Computed values

ZnAl2SeTe3 in P1, -2.25% uniaxial strain along [001] by r²SCAN -> unit cell dimension a 5.976 Å, b-axis lattice constant 5.964 Å, unit-cell parameter c 6.983 Å, density 4.749 g/cm^3, average nearest-neighbour interatomic distance 2.515 Å, distance from tellurium to the closest atom in its first coordination shell 2.607 Å
CdSiP2 in I-42d by r²SCAN -> unit cell dimension a 5.693 Å, unit-cell parameter c 10.47 Å, density 3.962 g/cm^3, average nearest-neighbour interatomic distance 2.332 Å, distance from silicon to the closest atom in its first coordination shell 2.253 Å, longest Si bond length in the first coordination shell 2.253 Å; vs lab value: a = 5.678, c = 10.431 Å (chalcopyrite, 298 K), density 3.97 g/cm³ (chalcopyrite, pycnometric)
rhombohedral InAlPSb in R3m by r²SCAN -> unit cell dimension a 4.228 Å, unit-cell parameter c 21.17 Å, density 4.478 g/cm^3, average nearest-neighbour interatomic distance 2.564 Å, distance from aluminum to the closest atom in its first coordination shell 2.522 Å, longest Al bond length in the first coordination shell 2.655 Å
tetragonal rubidium gold bromide (Rb<sub>2</sub>AuBr) in P4/mmm by HSE06 -> unit cell dimension a 4.173 Å, unit-cell parameter c 8.441 Å, density 5.060 g/cm^3, average nearest-neighbour interatomic distance 3.612 Å
theta-alumina by r²SCAN -> unit cell dimension a 11.79 Å, b-axis lattice constant 2.909 Å, unit-cell parameter c 5.619 Å, density 3.621 g/cm^3, average nearest-neighbour interatomic distance 1.785 Å, β angle of the conventional unit cell 104.1 deg; vs lab value: a = 11.854, b = 2.904, c = 5.622 Å (neutron powder diffraction, on the paper's own axes), density 3.56 g/cm³ (θ, 293 K)
orthorhombic SrCaIr<sub>2</sub>Fe<sub>2</sub>Ge<sub>4</sub> in C222 by r²SCAN -> unit cell dimension a 5.795 Å, b-axis lattice constant 10.80 Å, unit-cell parameter c 5.823 Å, density 8.336 g/cm^3, average nearest-neighbour interatomic distance 2.606 Å
rhombohedral beryllium zinc sulfide (BeZn<sub>3</sub>S<sub>4</sub>) in R3m, +1.6% axial strain in the [1-100] direction by r²SCAN -> unit cell dimension a 3.762 Å, unit-cell parameter c 36.49 Å, density 3.756 g/cm^3, average nearest-neighbour interatomic distance 2.247 Å, distance from zinc to the closest atom in its first coordination shell 2.310 Å, longest Zn bond length in the first coordination shell 2.330 Å
NbWRu6Si4 in I4/mmm, at 6 GPa by PBEsol -> unit cell dimension a 4.051 Å, unit-cell parameter c 18.84 Å, density 10.69 g/cm^3, average nearest-neighbour interatomic distance 2.505 Å, distance from tungsten to the closest atom in its first coordination shell 2.742 Å, longest W bond length in the first coordination shell 3.229 Å
rhombohedral Li<sub>2</sub>HfCl<sub>6</sub> (lithium hafnium chloride) in R-3, -3% axial strain in the [11-20] direction by HSE06+D3 -> unit cell dimension a 6.309 Å, unit-cell parameter c 18.06 Å, density 3.308 g/cm^3, average nearest-neighbour interatomic distance 2.450 Å, distance from chlorine to the closest atom in its first coordination shell 2.431 Å, longest Cl bond length in the first coordination shell 2.564 Å
monoclinic zinc mercury selenide (ZnHgSe<sub>2</sub>) in Cm, -1% axial strain in the [001] direction by r²SCAN -> unit cell dimension a 15.46 Å, b-axis lattice constant 4.178 Å, unit-cell parameter c 7.197 Å, density 6.804 g/cm^3, average nearest-neighbour interatomic distance 2.509 Å, distance from selenium to the closest atom in its first coordination shell 2.435 Å
orthorhombic intermetallic Zr<sub>2</sub>Ni<sub>2</sub>Sn in Cmmm, +0.75% (010) biaxial strain by r²SCAN -> unit cell dimension a 4.052 Å, b-axis lattice constant 13.07 Å, unit-cell parameter c 3.346 Å, density 7.841 g/cm^3, average nearest-neighbour interatomic distance 2.572 Å, distance from nickel to the closest atom in its first coordination shell 2.455 Å
tetragonal yttrium copper manganese germanide (YCuMnGe<sub>2</sub>) in I-4m2, +1.5% axial strain in the [110] direction by r²SCAN -> unit cell dimension a 4.077 Å, unit-cell parameter c 10.57 Å, density 6.670 g/cm^3, average nearest-neighbour interatomic distance 2.601 Å, distance from yttrium to the closest atom in its first coordination shell 3.115 Å, longest Y bond length in the first coordination shell 3.337 Å
orthorhombic intermetallic YPb<sub>2</sub> in Cmcm, -0.75% (100) biaxial strain by r²SCAN -> unit cell dimension a 4.552 Å, b-axis lattice constant 16.69 Å, unit-cell parameter c 4.461 Å, density 9.867 g/cm^3, average nearest-neighbour interatomic distance 3.186 Å, distance from yttrium to the closest atom in its first coordination shell 3.226 Å; vs lab value: YPb2 (Cmcm): a = 4.55, b = 16.46, c = 4.45 Å (diffraction, on the paper's own axes)
tetragonal scandium indium nitride (ScInN<sub>2</sub>) in I4<sub>1</sub>/amd, at p = 2.5 GPa by r²SCAN -> unit cell dimension a 4.585 Å, unit-cell parameter c 9.102 Å, density 6.520 g/cm^3, average nearest-neighbour interatomic distance 2.240 Å, distance from indium to the closest atom in its first coordination shell 2.293 Å, longest In bond length in the first coordination shell 2.328 Å
monoclinic nickel diphosphide in C2/c by r²SCAN -> unit cell dimension a 6.459 Å, b-axis lattice constant 5.568 Å, unit-cell parameter c 5.591 Å, density 4.562 g/cm^3, average nearest-neighbour interatomic distance 2.193 Å, β angle of the conventional unit cell 119.1 deg; vs lab value: a = 6.374, b = 5.616, c = 5.629 Å (single crystal, 100 K, single-crystal X-ray diffraction, on the paper's own axes), density 4.62 g/cm³
Sn4TiS4Se6 in P3m1, +0.75% biaxial strain in the (0001) plane by r2SCAN+D3(BJ) -> unit cell dimension a 3.742 Å, unit-cell parameter c 30.21 Å, density 5.099 g/cm^3, average nearest-neighbour interatomic distance 2.618 Å, distance from tin to the closest atom in its first coordination shell 2.596 Å, longest Sn bond length in the first coordination shell 2.689 Å